BLYP predicts that NiAs-type CrTe (under biaxial strain of +1.2% in the (11-20) plane) has a net spin moment of 1.71 μB/atom. In the lab, unstrained CrTe (P63/mmc) shows a saturation moment per atom of 1.065 μB (10 K, magnetisation against field).
MS2 predicts that a 2D slab of VHfS4 (both in-plane lattice constants changed by +2%) has a net spin moment of 0.17 μB/atom.
PBE+U gives Ba3B2V3O12 in P-62m a net spin moment of 0.15 μB/atom.
RPBE gives WV2TaO8 in Cmm2 (at the lattice parameters of TaNb2WO8) a net spin moment of 0.27 μB/atom.
LAK predicts that FeTiBi2O6 in Amm2 has a net spin moment of 0.40 μB/atom.
SCAN predicts that trigonal FePO4 (remark: not the ground state) has a net spin moment of 0.83 μB/atom.
DFT-r2SCAN predicts that CuCoTi2 in P4/mmm (remark: doubtful) has a net spin moment of 0.01 μB/atom.
DFT-PBEsol gives Ni7Co2Fe3 in P-4m2 a net spin moment of 1.32 μB/atom.
AM05 predicts that a 2D slab of VSeTe (both in-plane lattice constants changed by +0.5%) has a net spin moment of 0.33 μB/atom.
PW91 gives L12 Pd3Fe in Pm-3m (remark: doubtful) a net spin moment of 1.07 μB/atom. As measured, it has a saturation moment per atom of 1.09 μB (experimental moment per formula unit).
DFT-PBE gives CrYGe2 in Cmcm a net spin moment of 0.68 μB/atom.
LDA (VWN) gives LuRu5 in P6/mmm a net spin moment of 0.00 μB/atom.
PBE+U gives Nb6MnTl2O18 in P-3m1 a net spin moment of 0.11 μB/atom.
WC predicts that VTi2HfO8 in Imm2 has a net spin moment of 0.08 μB/atom.
LAK gives Ni2FeBe in P4/mmm a net spin moment of 0.94 μB/atom.
DFT-PBE gives CoFeMn2 in P4/mmm a net spin moment of 1.75 μB/atom.
DFT-PBE gives NiCaSi2O6 in C2/c (uniaxial strain ∥ [001]: -1%) a net spin moment of 0.20 μB/atom.
rev-vdW-DF2 predicts that FeSe in Cmme (at 4 GPa) has a net spin moment of 0.00 μB/atom.
LDA+U predicts that CuSn7O8 in Cm has a net spin moment of 0.06 μB/atom.
DFT-r2SCAN gives Cu3NiPt in R3m (under biaxial strain of +3% in the (0001) plane) a net spin moment of 0.17 μB/atom.
DFT-PBE gives MnCuO2 in P-1 (pressurized to 1.5 GPa) a net spin moment of 0.00 μB/atom.
DFT (LDA) predicts that double perovskite MoMnBa2O6 has a net spin moment of 0.45 μB/atom.
DFT-PBE gives Cu3Co3FeMo in P-4m2 a net spin moment of 0.57 μB/atom.
DFT-PBE predicts that Fe4RuB2P in I4/mcm has a net spin moment of 0.91 μB/atom.
DFT-r2SCAN gives a 2D slab of VOCl (both in-plane lattice constants changed by +1%) a net spin moment of 0.67 μB/atom.
DFT-PBEsol predicts that TaAlMn2O6 in Fm-3m (at the lattice parameters of Mg2AlTaO6) has a net spin moment of 1.00 μB/atom.
DFT-PBE gives C14 HfFe2 in P63/mmc (at 10 GPa) a net spin moment of 0.91 μB/atom. When HfFe2 (MgCu2 type, Fd-3m) at ambient pressure is measured, the saturation moment per atom is 0.973 μB.
PBE+U gives NbV3CsO9 in Pmn2_1 a net spin moment of 0.21 μB/atom.
DFT-PBE gives Cr4NiMgO8 in F-43m (under biaxial strain of +3.6% in the (111) plane) a net spin moment of 0.94 μB/atom.
BLYP predicts that Ag2GaVTe4 in I-4 (+3% uniaxial strain along [001]) has a net spin moment of 0.25 μB/atom.
DFT (LDA) gives ordered VS1.5Se0.5 in P-6m2 ((0001)-plane biaxial strain: +3%, cell clamped out of plane) a net spin moment of 0.20 μB/atom.
DFT-r2SCAN gives NiFe in R-3m a net spin moment of 1.74 μB/atom. When Fe0.5Ni0.5 (alloy, Fm-3m) is measured, the saturation moment per atom is 1.69 μB (experimental value quoted from Swartzendruber et al.).